Crystal & Space group & Case & experimental value & Method & Remark & Result \\
\hline
GeSiO4 & I-4 & - & - & DFT (r2SCAN) & - & calculated maximum gap around the Fermi energy 5.510 eV; calculated energy gap between occupied and unoccupied states 5.510 eV \\
zinc-blende CdTe & F-43m & Se substituting for Te, 1 in 16 & CdTe (F-43m): band gap 1.4 eV (p-type electrode) & DFT (r2SCAN) & - & calculated maximum gap around the Fermi energy 1.065 eV; calculated energy gap between occupied and unoccupied states 1.065 eV \\
PbGeSTe & R3m, rhombohedral & - & - & WC & - & calculated maximum gap around the Fermi energy 0.600 eV; calculated energy gap between occupied and unoccupied states 0.600 eV \\
Al$_4$P$_3$As & R3m, rhombohedral & - & - & mBJ & - & calculated maximum gap around the Fermi energy 2.084 eV; calculated energy gap between occupied and unoccupied states 2.084 eV \\
ScPb$_2$TaO$_6$ & Amm2, orthorhombic & neutral O$_{i}$ center, simulation box of 30 atoms & - & DFT-PBE & - & calculated maximum gap around the Fermi energy 2.564 eV; calculated energy gap between occupied and unoccupied states 2.564 eV \\
GaAlN$_2$ & Pmc2$_1$, orthorhombic & - & - & PW91 & - & calculated maximum gap around the Fermi energy 2.918 eV; calculated energy gap between occupied and unoccupied states 2.918 eV \\
beta-GaS & P6$_3$/mmc, hexagonal & Cd$_{Ga}$ center, 6.25% Cd doping & undoped GaS (P63/mmc): band gap 2.5 eV & PBE+D3(BJ) & doubtful: the moment doesn't fit the electron count, so bands are partly filled on this k-mesh & calculated maximum gap around the Fermi energy 1.174 eV; calculated energy gap between occupied and unoccupied states 0.000 eV \\
CdPtF$_6$ & R-3, rhombohedral & neutral F$_{i}$ center, simulation box of 32 atoms & - & hybrid DFT (HSE06) & - & calculated maximum gap around the Fermi energy 3.621 eV; calculated energy gap between occupied and unoccupied states 0.069 eV; total spin moment per cell 1 μ_B; largest single-site spin moment (m$_{max}$) 0.204 μ_B \\
Ca3GeS & Pnma & N substituting for S, 12.5% N & - & hybrid DFT (HSE06) & - & calculated maximum gap around the Fermi energy 0.860 eV; largest single-site spin moment (m$_{max}$) 0.102 μ_B \\
MnNiF$_4$ & Cmmm, orthorhombic & neutral V$_{Mn}$ center, simulation box of 24 atoms & - & DFT-PBEsol & not the ground state; doubtful & calculated maximum gap around the Fermi energy 0.242 eV \\
W2MoS3Se3 & - & sheet & - & DFT (LDA) & - & calculated maximum gap around the Fermi energy 1.748 eV; calculated energy gap between occupied and unoccupied states 1.748 eV \\
InGa$_2$N$_3$ & P3m1, trigonal & Pb$_{In}$ center (site 1 of 2), 1-in-6 replacement & - & DFT (r2SCAN) & - & calculated maximum gap around the Fermi energy 0.501 eV; calculated energy gap between occupied and unoccupied states 0.000 eV \\
tetragonal KHF$_2$ & - & - & - & DFT-PBEsol & - & calculated maximum gap around the Fermi energy 7.074 eV; calculated energy gap between occupied and unoccupied states 7.074 eV \\
M'-YTaO4 & P2/c & - & optical gap 5.1 eV (at an unstated temperature, from absorption and luminescence, on a powder) & mBJ & - & calculated maximum gap around the Fermi energy 5.257 eV; calculated energy gap between occupied and unoccupied states 5.257 eV \\
cubic AlSb & - & neutral V$_{Sb}$ center, simulation box of 32 atoms & undoped AlSb (zincblende, F-43m): band gap 1.63 eV & r2SCAN+D4 & - & calculated maximum gap around the Fermi energy 0.587 eV; calculated energy gap between occupied and unoccupied states 0.000 eV \\
MoSeTe & Cm, monoclinic & - & - & DFT-PBE & - & calculated maximum gap around the Fermi energy 0.629 eV; calculated energy gap between occupied and unoccupied states 0.629 eV \\